* zinc-blende CdSe [F-43m]: vdW-DF-C09 calculated band gap 0.6 eV; vs expt.: band gap = 1.7 eV (sphalerite, 300 K, direct)
* C [Fd-3m], +1.6% uniaxial strain along [001], other dimensions held: DFT-PBE calculated band gap 3.9 eV; vs expt.: unstrained C (diamond, Fd-3m): band gap = 5.5 eV (bulk)
* beryllium zinc sulfide (BeZnS2) [#156], (0001) biaxial strain, ε = -3%: HSE06@PBE calculated band gap 3.9 eV
* rock-salt muriate of potash: DFT-PBE calculated band gap 5.0 eV; vs expt.: band gap = 8.4 eV (direct)
* zinc-blende indium(III) phosphide [#216], +2.4% [111] uniaxial strain: HSE03 calculated band gap 1.1 eV; vs expt.: unstrained InP (F-43m): band gap = 1.35 eV (300 K)
* B1 magnesia: GW (G0W0 from PBE) calculated band gap 7.2 eV; vs expt.: band gap = 8.0 eV (probably optical gap)
* cobalt monotelluride [#194]: DFT (LDA) calculated band gap 0.0 eV
* gallium aluminum nitride (GaAl2N3) [#119]: DFT (LDA) calculated band gap 3.2 eV; vs expt.: GaAl2N3 (alloy, P63mc): band gap = 4.87 eV (film, optical transmittance and reflectance)
* ordered Ge0.5Si0.5C [#115], +1% [001] uniaxial strain: GW (G0W0 from PBE) calculated band gap 2.1 eV
* CN3NbTi3 [#99], cell parameters taken from Ti3HfCN3: r2SCAN+SOC calculated band gap 0.0 eV
* rutile GeO2 [P42/mnm]: HSE06+D3(BJ) calculated band gap 3.5 eV; vs expt.: band gap = 4.68 eV (rutile, 10 K, optical absorption)
* Nowotny–Juza lithium zinc phosphide, 6 GPa: DFT-HSE06 calculated band gap 1.8 eV; vs expt.: LiZnP (half-Heusler, F-43m) at ambient pressure: band gap = 2.04 eV
* B1 strontia, (111) biaxial strain, ε = -1%: DFT-PBEsol calculated band gap 3.1 eV; vs expt.: unstrained SrO (rocksalt, Fm-3m): band gap = 6.1 eV (powder, O K-edge XES and XAS)
* CaF2 [Fm-3m], at 5 GPa: GLLB-SC calculated band gap 13.3 eV; vs expt.: CaF2 (Fm-3m) at ambient pressure: band gap = 11.8 eV (indirect)
* rock-salt potassium fluoride, 5 GPa: GW (G0W0 from PBE) calculated band gap 10.5 eV; vs expt.: KF (Fm-3m) at ambient pressure: band gap = 11.0 eV
* rock-salt rubidium fluoride [#225]: HSE06@PBE calculated band gap 7.8 eV; vs expt.: optical gap = 9.5 eV (lowest absorption peak)
* famatinite-type In0.25Ga0.75P, cell parameters taken from InAl3P4: DFT (LDA) calculated band gap 1.3 eV
* magnesium cadmium telluride (MgCd2Te3) [#119]: DFT-PBEsol calculated band gap 1.2 eV
* cubic antiperovskite Ca3NSb, +1.6% [001] uniaxial strain: GW (G0W0 from PBE) calculated band gap 1.1 eV
* elemental sodium [#229], body-centred cubic before optimization: DFT-PBE calculated band gap 0.0 eV; vs expt.: band gap = 0 eV (bcc, a metal, no gap)
* Li2CN2 [I4/mmm], -1.5% biaxial strain in the (001) plane: DFT-HSE06 calculated band gap 5.0 eV
* intermetallic MoW2 [#139], cell parameters taken from NbW2: DFT (LDA) calculated band gap 0.0 eV
* OsAl2 [I4/mmm], +1% biaxial strain in the (110) plane: HSE06@PBE calculated band gap 0.9 eV
* zinc-blende aluminium antimonide: HSE06@PBE calculated band gap 1.8 eV; vs expt.: band gap = 1.6 eV (sphalerite, 298 K)
* AlBN2 [#115]: DFT-r2SCAN calculated band gap 3.6 eV
* iridium nitride (Ir2N) [#225]: DFT-PBE calculated band gap 0.0 eV
* bcc vanadium metal, 12 GPa: DFT-PBEsol calculated band gap 0.0 eV; vs expt.: V (Im-3m) at ambient pressure: band gap = 0 eV (a metal, no gap)
* Cu [Fm-3m], +1.6% biaxial strain in the (001) plane: RPBE calculated band gap 0.0 eV; vs expt.: unstrained Cu (Fm-3m): band gap = 0 eV (a metal, no gap)
* B4As3N [P-43m]: DFT (LDA) calculated band gap 0.3 eV
* yttrium boride (Y2B) [#166], cell parameters taken from Y2C: DFT-PBEsol calculated band gap 0.0 eV
* ceria (cerium(IV) oxide), (001) biaxial strain, ε = -2%: PBEsol+D3 calculated band gap 1.9 eV; vs expt.: unstrained CeO2 (fluorite, Fm-3m): band gap = 3.2 eV (single crystal, UV-visible absorption)
* intermetallic MoPd3 [#139]: LDA (VWN) calculated band gap 0.0 eV